Computed values

DFT-r2SCAN run on Ag₄Sn (C2/m) finished: B0 = 92 GPa
DFT-HSE06 run on Mg3Al2O6 (R3m) finished: B0 = 169 GPa
MACE-MPA-0 (machine-learned potential) run on CrZn (Pm-3m) (remark: doubtful: the cell is unstable against strain in DFT) finished: B0 = 97 GPa
MACE-MPA-0 (machine-learned potential) run on Ir3NiSi2 (I-42d) finished: B0 = 210 GPa
DFT-PBEsol run on MgV₂O₄ (Fd3̄m), with the lattice vectors of MgCo₂O₄ finished: B0 = 247 GPa
DFT-PBEsol run on In₂ZrC (P6₃/mmc) finished: B0 = 102 GPa
DFT-HSE06 run on Cr3Fe (Pm-3n) (remark: doubtful) finished: B0 = 296 GPa
MACE-MPA-0 (machine-learned potential) run on In₇PAs₆ (R3m) finished: B0 = 55 GPa
PET-OMat-S (machine-learned potential) run on Co3GeSi (Cmcm) finished: B0 = 183 GPa
DFT-r2SCAN run on LaNiGa₅ (P4/mmm) finished: B0 = 80 GPa
PET-OMat-S (machine-learned potential) run on Au5Pt (P-62m) finished: B0 = 152 GPa
DFT-HSE06 run on Ca₄BiSe₂Cl (I4/mmm) finished: B0 = 41 GPa
PET-MAD-S 1.6 (machine-learned potential) run on Na₂LiGaF₆ (Fm3̄m) finished: B0 = 63 GPa
rVV10 run on Ne (Fm3̄m) finished: B0 = 3 GPa [experimental value: Ne (solid, Fm-3m): bulk modulus 1 GPa (isothermal)]
EAM (force field) run on Fe₃Pt₂ (P3̄m1) finished: B0 = 209 GPa
PET-MAD-S 1.6 (machine-learned potential) run on MgPb₃S₂Se₂ (R3m) finished: B0 = 56 GPa
DFT-r2SCAN run on Rb₂AgCuTe₂ (P6̄m2) finished: B0 = 28 GPa
PET-MAD-S 1.6 (machine-learned potential) run on Rb₂CaMgSb₂ (I4mm) finished: B0 = 21 GPa
DFT-r2SCAN run on Sc₄AgNi₂Zn (R3̄m) finished: B0 = 99 GPa
DFT-PBEsol run on TaRu4Al3 (P4/mmm) finished: B0 = 238 GPa
PET-OMat-S (machine-learned potential) run on AgAl2AsSe2 (I-4m2) finished: B0 = 55 GPa
MACE-MPA-0 (machine-learned potential) run on VMoAlGe₃ (Cm) finished: B0 = 144 GPa
DFT-PBEsol run on ZrFeSi (P4/nmm) finished: B0 = 160 GPa
PET-OMat-S (machine-learned potential) run on LaMnSiN (P4/nmm) finished: B0 = 135 GPa
DFT-r2SCAN run on AlB2-type TaB2 (P6/mmm) finished: B0 = 316 GPa [experimental value: bulk modulus 336.3 GPa (AlB2-type hexagonal, powder, equation of state from high-pressure X-ray diffraction)]
MACE-MPA-0 (machine-learned potential) run on SrPdAs₂O₆ (R3m) finished: B0 = 55 GPa
PET-OMat-S (machine-learned potential) run on YAgAl (C2/m) finished: B0 = 72 GPa
DFT (LDA) run on Ca₂HgO₃ (Immm) finished: B0 = 129 GPa
DFT-r2SCAN run on Zr2TaVGe2 (Immm) finished: B0 = 158 GPa
PET-OMAD-S (machine-learned potential) run on GaAl4AsSb4 (R3m) finished: B0 = 52 GPa
SevenNet-0 (machine-learned potential) run on Cs₂GaH₄F (P4/mmm) finished: B0 = 16 GPa
EAM (force field) run on Ti₃Mo₅ (P4/mmm) finished: B0 = 195 GPa